phonons alone in r2SCAN, at 300 K predicts that GaSrC3 (P6/mmm, hexagonal) (spin-orbit: if heavy) has a phonon-limited electrical resistivity at 300 K of 14.24 micro-ohm cm and an electron mean free path λ at 300 K (r2SCAN, with any SOC correction) of 18.4 nm.

phonons alone in PBEsol, with the spins held in order, at 300 K gives Co3Fe2Mn (P-3m1, trigonal) a phonon-limited electrical resistivity at 300 K of 5.03 micro-ohm cm and a phonon-limited electron mean free path at 300 K of 46.9 nm.

phonons alone in PBEsol, with the spins held in order, at 300 K predicts that Cr5PoTe4 (I4/m, tetragonal) has a phonon-limited electrical resistivity at 300 K of 24.76 micro-ohm cm.

phonons alone in PBEsol, with the spins held in order, at 300 K gives Al4Co8Fe3Ti (Pm-3m, cubic) a phonon-limited electrical resistivity at 300 K of 15.54 micro-ohm cm.

phonons alone in r2SCAN, at 300 K predicts that Mo5SiP4 (P-6m2) (spin-orbit: if heavy) has a phonon-limited electrical resistivity at 300 K of 15.89 micro-ohm cm and an electron mean free path λ at 300 K (r2SCAN, with any SOC correction) of 7.8 nm.

phonons alone in r2SCAN, at 300 K gives Ru2Si (Pnma, orthorhombic) (spin-orbit: if heavy) a phonon-limited electrical resistivity at 300 K of 39.04 micro-ohm cm and an electron mean free path λ at 300 K (r2SCAN, with any SOC correction) of 3.6 nm.

phonons alone in r2SCAN, at 300 K gives Ti3Mo4C7 (R-3m) (spin-orbit: if heavy) a phonon-limited electrical resistivity at 300 K of 34.62 micro-ohm cm and an electron mean free path λ at 300 K (r2SCAN, with any SOC correction) of 12.2 nm.

phonons alone in PBEsol, with the spins held in order, at 300 K predicts that Ni3Co4Fe (R-3m, rhombohedral) has a phonon-limited electrical resistivity at 300 K of 2.34 micro-ohm cm and a phonon-limited electron mean free path at 300 K of 62.6 nm.

phonons alone in r2SCAN, at 300 K gives LiTi2CO2 (P-3m1) (spin-orbit: if heavy) a phonon-limited electrical resistivity at 300 K of 24.06 micro-ohm cm and an electron mean free path λ at 300 K (r2SCAN, with any SOC correction) of 6.7 nm.

phonons alone in r2SCAN, at 300 K gives Ti2B2C (P63/mmc, hexagonal) (spin-orbit: if heavy) a phonon-limited electrical resistivity at 300 K of 8.91 micro-ohm cm and an electron mean free path λ at 300 K (r2SCAN, with any SOC correction) of 32.8 nm.

phonons alone in r2SCAN, at 300 K gives VScB4 (P6/mmm, hexagonal) (spin-orbit: if heavy) a phonon-limited electrical resistivity at 300 K of 10.80 micro-ohm cm and an electron mean free path λ at 300 K (r2SCAN, with any SOC correction) of 18.0 nm.

phonons alone in r2SCAN, at 300 K gives Zr2B2N (R-3m, rhombohedral) (spin-orbit: if heavy) a phonon-limited electrical resistivity at 300 K of 12.56 micro-ohm cm and an electron mean free path λ at 300 K (r2SCAN, with any SOC correction) of 10.1 nm.

phonons alone in r2SCAN, at 300 K gives Zr3C2N (P-3m1, trigonal) (spin-orbit: if heavy) a phonon-limited electrical resistivity at 300 K of 12.21 micro-ohm cm and an electron mean free path λ at 300 K (r2SCAN, with any SOC correction) of 14.0 nm.

phonons alone in PBEsol, with the spins held in order, at 300 K gives CuNi8 (I4/mmm, tetragonal) a phonon-limited electrical resistivity at 300 K of 2.22 micro-ohm cm and a phonon-limited electron mean free path at 300 K of 64.1 nm.

phonons alone in PBEsol, with the spins held in order, at 300 K gives PtNiCo (Cmcm, orthorhombic) a phonon-limited electrical resistivity at 300 K of 3.70 micro-ohm cm and a phonon-limited electron mean free path at 300 K of 54.9 nm.

phonons alone in r2SCAN, at 300 K gives Al2SrLi (Cmcm, orthorhombic) (spin-orbit: if heavy) a phonon-limited electrical resistivity at 300 K of 31.52 micro-ohm cm and an electron mean free path λ at 300 K (r2SCAN, with any SOC correction) of 8.0 nm.

the Boltzmann equation for a metal (on r2SCAN's electron-phonon coupling, with PBEsol's spin-orbit correction) predicts that IrRhAs (F-43m, cubic) (spin-orbit: if heavy) has a phonon-limited electrical resistivity at 300 K of 5.07 micro-ohm cm, a minimum over directions of the phonon-limited resistivity ρ at 300 K (r2SCAN, with SOC correction if any) of 5.07 micro-ohm cm, a resistivity along the most resistive direction divided by that along the least resistive (r²SCAN, any spin-orbit correction included) of 1.00, an electron mean free path λ at 300 K (r2SCAN, with any SOC correction) of 20.6 nm, an electron transport relaxation time τtr at 300 K (Drude model, r2SCAN, incl. any SOC correction) of 22.4 fs and a line resistivity at 8 nm linewidth and 300 K (square cross-section, r2SCAN with any spin-orbit coupling correction) of 17.6 micro-ohm cm.

phonons alone in PBEsol, with the spins held in order, at 300 K gives half-Heusler NiMnAs a phonon-limited electrical resistivity at 300 K of 14.12 micro-ohm cm and a phonon-limited electron mean free path at 300 K of 11.0 nm.

the Boltzmann equation for a metal (on r2SCAN's electron-phonon coupling, with PBEsol's spin-orbit correction) gives HfSi2 (Fddd) (spin-orbit: if heavy) a phonon-limited electrical resistivity at 300 K of 11.91 micro-ohm cm, a minimum over directions of the phonon-limited resistivity ρ at 300 K (r2SCAN, with SOC correction if any) of 10.66 micro-ohm cm, a resistivity along the most resistive direction divided by that along the least resistive (r²SCAN, any spin-orbit correction included) of 1.20, an electron mean free path λ at 300 K (r2SCAN, with any SOC correction) of 11.6 nm, an electron transport relaxation time τtr at 300 K (Drude model, r2SCAN, incl. any SOC correction) of 12.1 fs and a line resistivity at 8 nm linewidth and 300 K (square cross-section, r2SCAN with any spin-orbit coupling correction) of 22.0 micro-ohm cm. In the lab, HfSi2 (Cmcm) shows a resistivity of 50 μΩ cm (295 K).

phonons alone in r2SCAN, at 300 K predicts that Ti2MgN3 (Immm, orthorhombic) (spin-orbit: if heavy) has a phonon-limited electrical resistivity at 300 K of 26.32 micro-ohm cm and an electron mean free path λ at 300 K (r2SCAN, with any SOC correction) of 5.5 nm.

phonons alone in PBEsol, with the spins held in order, at 300 K predicts that Co15Mn2Y2 (R-3m, rhombohedral) has a phonon-limited electrical resistivity at 300 K of 26.04 micro-ohm cm and a phonon-limited electron mean free path at 300 K of 12.3 nm.

phonons alone in PBEsol, with the spins held in order, at 300 K gives PdFe3 (P4/mmm, tetragonal) a phonon-limited electrical resistivity at 300 K of 4.11 micro-ohm cm and a phonon-limited electron mean free path at 300 K of 47.9 nm.

the Boltzmann equation for a metal (on r2SCAN's electron-phonon coupling, with PBEsol's spin-orbit correction) gives W5Si9P (I4mm, tetragonal) (spin-orbit: if heavy) a phonon-limited electrical resistivity at 300 K of 29.85 micro-ohm cm, a minimum over directions of the phonon-limited resistivity ρ at 300 K (r2SCAN, with SOC correction if any) of 25.51 micro-ohm cm, a resistivity along the most resistive direction divided by that along the least resistive (r²SCAN, any spin-orbit correction included) of 1.77, an electron mean free path λ at 300 K (r2SCAN, with any SOC correction) of 18.1 nm, an electron transport relaxation time τtr at 300 K (Drude model, r2SCAN, incl. any SOC correction) of 21.5 fs and a line resistivity at 8 nm linewidth and 300 K (square cross-section, r2SCAN with any spin-orbit coupling correction) of 55.6 micro-ohm cm.

phonons alone in PBEsol, with the spins held in order, at 300 K gives Mn2ThGe2 (I4/mmm, tetragonal) (remark: relaxed again to a volume 8% smaller than its try's) a phonon-limited electrical resistivity at 300 K of 68.22 micro-ohm cm and a phonon-limited electron mean free path at 300 K of 3.9 nm.

the Boltzmann equation for a metal (on r2SCAN's electron-phonon coupling, with PBEsol's spin-orbit correction) predicts that Hf3MgB8 (P6/mmm, hexagonal) (spin-orbit: if heavy) has a phonon-limited electrical resistivity at 300 K of 22.17 micro-ohm cm, a minimum over directions of the phonon-limited resistivity ρ at 300 K (r2SCAN, with SOC correction if any) of 20.20 micro-ohm cm, a resistivity along the most resistive direction divided by that along the least resistive (r²SCAN, any spin-orbit correction included) of 1.15, an electron mean free path λ at 300 K (r2SCAN, with any SOC correction) of 17.0 nm, an electron transport relaxation time τtr at 300 K (Drude model, r2SCAN, incl. any SOC correction) of 26.0 fs and a line resistivity at 8 nm linewidth and 300 K (square cross-section, r2SCAN with any spin-orbit coupling correction) of 51.5 micro-ohm cm.

phonons alone in PBEsol, with the spins held in order, at 300 K gives Ni7Mn (Fm-3m, cubic) a phonon-limited electrical resistivity at 300 K of 3.59 micro-ohm cm and a phonon-limited electron mean free path at 300 K of 39.4 nm.

phonons alone in r2SCAN, at 300 K gives Y2ScC2 (P-3m1) (spin-orbit: if heavy) a phonon-limited electrical resistivity at 300 K of 32.98 micro-ohm cm and an electron mean free path λ at 300 K (r2SCAN, with any SOC correction) of 11.6 nm.

phonons alone in PBEsol, with the spins held in order, at 300 K predicts that PtNi2Co (P4/mmm, tetragonal) has a phonon-limited electrical resistivity at 300 K of 2.95 micro-ohm cm and a phonon-limited electron mean free path at 300 K of 48.8 nm.

phonons alone in PBEsol, with the spins held in order, at 300 K gives L12 FeNi3 (Pm-3m) a phonon-limited electrical resistivity at 300 K of 2.05 micro-ohm cm and a phonon-limited electron mean free path at 300 K of 66.3 nm.

phonons alone in PBEsol, with the spins held in order, at 300 K gives NbMnB4 (P6/mmm) a phonon-limited electrical resistivity at 300 K of 15.19 micro-ohm cm and a phonon-limited electron mean free path at 300 K of 8.7 nm.

phonons alone in r2SCAN, at 300 K gives AlB2 (aluminium diboride) (P6/mmm, hexagonal) (spin-orbit: if heavy) a phonon-limited electrical resistivity at 300 K of 3.96 micro-ohm cm and an electron mean free path λ at 300 K (r2SCAN, with any SOC correction) of 27.3 nm.

phonons alone in r2SCAN, at 300 K predicts that Mg3B5C (P-6m2, hexagonal) (spin-orbit: if heavy) has a phonon-limited electrical resistivity at 300 K of 6.62 micro-ohm cm and an electron mean free path λ at 300 K (r2SCAN, with any SOC correction) of 22.8 nm.